the (010) γ-Y2Si2O7 surface [P2_1/c] (16.2 Å slab) was studied in PET-OMAD-S (machine-learned potential), where its surface energy per unit area equals 1.07 J m⁻².
Ba substituting for K in KCaCO3F [P-6m2] (1 in 4) was studied in MACE-MPA-0 (machine-learned potential), where its substitution energy equals -2.05 eV.
the (11-20) Al1 Co1 surface [P-6m2] (5.4 Å slab) was studied in LDA (remark: doubtful: it includes the strain energy of another functional's geometry), where its surface energy per unit area equals 2.44 J m⁻².
Within LDA, rammelsbergite (NiAs2) is found to have a cell parameter a of 4.662 Å, a lattice parameter b of 5.701 Å and a c of 3.518 Å. In experiments on NiAs2 (Pnnm), a = 4.758, b = 5.795, c = 3.544 Å (diffraction, on the paper's own axes).
KLi4NbO5 [P-1] was studied in LDA, where its mean atomic volume equals 10.2 A^3/atom.
Ni1 Si1 Ta1 [F-43m] was studied in PET-OMat-S (machine-learned potential), where its mean atomic volume equals 15.1 A^3/atom.
Within PBEsol, Au substituting for Mg (site 3 of 7) in CdMg7S6Te2 [P3m1] (14.3% Au) (remark: doubtful) is found to have a total magnetization of the cell of 0.086 Bohr magnetons and a maximum local spin moment of 0.028 Bohr magnetons.
Ge(i)^0 in Ge1 Hf4 Ni4 Si3 [P-43m] (periodic cell with 24 atoms) was studied in PBE, where its maximum change in position of a host atom equals 0.161 Å.
Within PBEsol, rock-salt ZrN [Fm-3m] is found to have a cell parameter a of 4.552 Å, a ρ of 7.410 g cm⁻³, a mean nearest-neighbour (NN) spacing of 2.276 Å and an average bond length from N to its 6 closest atoms of 2.276 Å. Measurements on it find a = 4.577 Å (fcc) and a density of 7.32 g/cm³ (fcc).
Within HSE06@PBE, SnGeSTe [R3m] is found to have a calculated widest DOS gap near the Fermi level EF of 0.576 eV and a calculated E_LUMO − E_HOMO of 0.576 eV.
the (001) body-centered cubic Mo surface (12.6 Å slab) was studied in PBEsol, where its DOS near EF (about ±0.2 eV) equals 0.865 states/eV per atom.
A sheet of 4H-SnS2 [P63mc] (1 layer) was studied in PBE+D3(BJ), where its valence band maximum below the vacuum level equals 6.76 eV. In experiments on SnS2 (P-3m1), the ionisation energy is 6.44 eV (single crystal, 300 K, slight surface contamination, possible band bending, XPS).
SnGe [Pmma] was studied in PBE, where its mean atomic volume equals 30.0 A^3/atom.
Within r2SCAN, GaAlAs2 [Pmn21] (remark: doubtful: it includes the strain energy of another functional's geometry) is found to have a heat of formation of -0.53 eV per atom.
Within EAM (force field), the (010) Ti1 W1 surface [Cmmm] (4.5 Å slab) is found to have a surface energy per unit area of 1.92 J m⁻².
the (001) FeB-type TiSi surface (7.5 Å slab) was studied in PBE, where its surface energy per unit area equals 2.41 J m⁻².